Simulation summary

At the HSE06 level, Ba2Zn2O2TeSe in #156 shows a theoretical band gap of 1.9 eV.

According to HSE06, Sr7NbSi2N9 in P21/m has a theoretical band gap of 2.7 eV.

At the HSE06 level, Al2P4S13 in #2 shows a theoretical band gap of 3.4 eV.

According to HSE06, K4Tl3MnO8 in #12 has a theoretical band gap of 1.9 eV.

At the HSE06 level, SrRu2Sb2 in I4/mmm shows a theoretical band gap of 0.0 eV.

According to r²SCAN+rVV10, ordered Mg0.5Cd2.5AsCl3 in #164 has a theoretical band gap of 2.2 eV.

At the HSE06 level, KNpS2 in #166 shows a theoretical band gap of 1.4 eV.

According to HSE06, KLiYCl5 in C2/c has a theoretical band gap of 6.3 eV.

At the HSE06 level, PbCdI4 in #12 shows a theoretical band gap of 2.8 eV.

At the HSE06 level, Ni2GeTe in Pmmn shows a theoretical band gap of 0.0 eV.

According to HSE06, BaSe3 (barium triselenide) in #18 has a theoretical band gap of 1.2 eV. In the lab, BaSe3 (P-421m) shows a band gap of 1.6 eV (powder, optical absorption edge).

According to HSE06, NaTl3Be2F8 in P-3m1 has a theoretical band gap of 5.3 eV.

According to HSE06, CoScF5 in C2/c has a theoretical band gap of 5.3 eV.

According to HSE06, LiH2Cl in #38 has a theoretical band gap of 7.8 eV.

At the HSE06 level, Na2HgThS4 in #10 shows a theoretical band gap of 2.0 eV.

At the r2SCAN level, K3Tl2CaO6 in #12 shows a theoretical band gap of 0.1 eV.

At the HSE06 level, TlYI4 in C2/m shows a theoretical band gap of 2.5 eV.

According to r2SCAN, Cu3AuSn in #198 has a theoretical band gap of 0.0 eV.

At the r2SCAN level, Y2AuZn2 in #12 shows a theoretical band gap of 0.0 eV.

At the HSE06 level, C10H16O3 in P21 shows a theoretical band gap of 5.8 eV.

At the r2SCAN level, Cs2NaSbF6 in #166 shows a theoretical band gap of 4.5 eV.

At the r²SCAN+rVV10 level, C10H12BN3O2 in #7 shows a theoretical band gap of 3.1 eV.

According to HSE06, K3Ta2AsSe11 in #9 has a theoretical band gap of 2.0 eV.

At the HSE06 level, PbTiO3-type Bi2ZnVO6 shows a theoretical band gap of 2.4 eV.

According to HSE06, SiO2 (silicon(IV) oxide) in #59 has a theoretical band gap of 7.3 eV. When SiO2 (hexagonal, P3121) is measured, the band gap is 8.9 eV (direct).

According to r2SCAN, Y6PdAu5 in #65 has a theoretical band gap of 0.0 eV.

At the r2SCAN level, Eu4Ir in I41/amd shows a theoretical band gap of 0.0 eV.

At the HSE06 level, Zr2Rh2BiSb in #6 shows a theoretical band gap of 1.4 eV.

At the r2SCAN level, RhPd2Pt in #123 shows a theoretical band gap of 0.0 eV.

According to r2SCAN, NbNi4As2 in #136 has a theoretical band gap of 0.0 eV.

According to HSE06, Ni3PdSe8 in #12 has a theoretical band gap of 0.0 eV.

At the HSE06 level, CsAgBaCl4 in P21/m shows a theoretical band gap of 4.7 eV.